{"formula": "CuNbN2", "sg": "#166", "xc": "DFT-HSE06", "calculated min. direct gap [eV]": 1.46, "calculated E_gap with SO coupling [eV]": 1.12, "experiment": "optical gap 1.3 eV (optical absorption onset)"}
{"formula": "Mg2CdZnSe4", "sg": "#121", "xc": "DFT-r2SCAN", "high-frequency dielectric constant ε∞ (r2SCAN)": 5.21}
{"formula": "AgHg2InTe4", "sg": "#121", "xc": "r2SCANh", "calculated electronic band gap [eV]": 0.50}
{"formula": "CdBeTe2", "sg": "Pna21", "case": "(010) surface", "xc": "r2SCAN+rVV10", "E_surf [J m⁻²]": 0.41}
{"formula": "NaZr3Te6(0001) surface", "sg": "#164", "xc": "rev-vdW-DF2", "E_surf [J m⁻²]": 0.21}
{"formula": "Ba2Cd3Bi4", "sg": "#64", "xc": "DFT-r2SCAN", "formation energy [eV atom⁻¹]": -0.59}
{"formula": "Pd12SnBi3(001) surface", "sg": "#123", "xc": "DFT-r2SCAN", "E_surf [J m⁻²]": 1.01}
{"formula": "YAg2Zn3(0001) surface", "sg": "#191", "xc": "DFT-r2SCAN", "E_surf [J m⁻²]": 1.27}
{"formula": "Mg31ZnO32", "sg": "Pm-3m", "xc": "r2SCAN0", "formation energy [eV atom⁻¹]": -2.97}
{"formula": "MnAg20Au15", "sg": "#25", "xc": "DFT-r2SCAN", "shear modulus μ [GPa]": 28, "elastic modulus [GPa]": 77}
{"formula": "BiGaO4", "sg": "#65", "xc": "DFT-HSE06", "calculated electronic band gap [eV]": 0.85}
{"formula": "Hf2AlN MAX phase", "sg": "P63/mmc", "xc": "DFT-r2SCAN", "lowest antisite pair formation energy [eV]": 2.76}
{"formula": "ordered Mg0.5Hg0.5Se", "sg": "#31", "xc": "DD-RSH-CAM", "calculated electronic band gap from the dielectric-dependent range-separated hybrid DD-RSH-CAM [eV]": 1.78}
{"formula": "Ac3UO7", "sg": "#63", "xc": "DFT-HSE06", "remark": "without spin-orbit coupling", "electron complexity factor (HSE06)": 1.1, "HSE06 conduction-band effective mass in the light-mass direction [m0]": 1.42, "HSE06 conduction-band effective mass in the heavy-mass direction [m0]": 37.81, "minimum vertical separation between the two lowest conduction bands near the CBM (HSE06) [eV]": 0.00, "assured electron complexity factor (HSE06)": 0.9, "assured HSE06 electron DOS effective mass [m0]": 2.75}
{"formula": "AlTa11N12", "sg": "#155", "xc": "DFT (LDA)", "net spin moment [Bohr magnetons per atom]": 0.00}
{"formula": "AgZnPO4", "sg": "P63", "case": "(11-21) surface", "xc": "DFT-r2SCAN", "remark": "perhaps lowered by a distortion", "E_surf [J m⁻²]": 0.77}
{"formula": "Os5Pt", "sg": "#12", "xc": "DFT-r2SCAN", "shear modulus μ [GPa]": 245, "elastic modulus [GPa]": 608}
{"formula": "Zn4V2O9", "sg": "P21", "case": "Rh on V's site", "xc": "r2SCAN, against HSE06's band edges", "donor ionisation energy (EC − ED) [eV]": 2.79}
{"formula": "ThRh3Zn2", "sg": "#164", "xc": "DFT-r2SCAN", "average vacancy-set energy [eV]": 0.66}
{"formula": "K2PbIn2O6", "sg": "C2/m", "xc": "DFT-r2SCAN", "formation energy [eV atom⁻¹]": -1.62}
{"formula": "K2Mo3O10", "sg": "C2/c", "xc": "G₀W₀@r2SCAN, before the exciton", "one-shot GW bandgap before subtracting the exciton binding energy [eV]": 5.76}
{"formula": "CuBe3S4", "sg": "#121", "xc": "DFT-r2SCAN", "shear modulus μ [GPa]": 35, "elastic modulus [GPa]": 94}
{"formula": "Ca2Pd9Ge3", "sg": "#15", "xc": "DFT-r2SCAN", "atomic volume [Å^3/atom]": 16.6}
{"formula": "TaCoB", "sg": "#59", "xc": "r2SCAN+rVV10", "calculated density [g/cc]": 12.88, "E_hull (compound itself excluded from the hull) [meV per atom]": 8, "cohesive energy [eV atom⁻¹]": 7.16, "total density of states (TDOS) at EF [per eV per atom]": 0.29}
{"formula": "orthorhombic antiperovskite Ba3SiO", "xc": "DFT-r2SCAN", "formation energy [eV atom⁻¹]": -1.40}
{"formula": "La2AgIn3", "sg": "#156", "xc": "DFT-r2SCAN", "atomic volume [Å^3/atom]": 27.9}
{"formula": "B20 rhodium silicide", "sg": "#198", "xc": "DFT-r2SCAN", "net spin moment [Bohr magnetons per atom]": 0.00}
{"formula": "orthorhombic zinc monoarsenide", "xc": "G₀W₀@r2SCAN (with r2SCAN's spin-orbit coupling added)", "calculated direct bandgap Eg,dir (G0W0 with SOC) [eV]": 1.32, "calculated minimum direct gap minus fundamental gap from G0W0 with spin-orbit coupling [eV]": 0.45}
{"formula": "double perovskite La2MgSnO6", "case": "ion: O, by: vacancy, directions: 3", "xc": "r2SCAN (on a learned potential's structures, which DFT didn't relax again where its forces were small, with any size correction from that potential's own relaxations)", "Em (O vacancy, 3D) [eV]": 0.95}
{"formula": "Pb5ZrTi4O15", "sg": "Cmm2", "xc": "HSEsol", "calculated electronic band gap [eV]": 3.09}
{"formula": "Sc16Co24Ir7Pd(110) surface", "sg": "#12", "xc": "DFT-r2SCAN", "E_surf [J m⁻²]": 2.18}
{"formula": "Na2CuP", "sg": "#63", "xc": "DFT-r2SCAN", "K0 [GPa]": 38}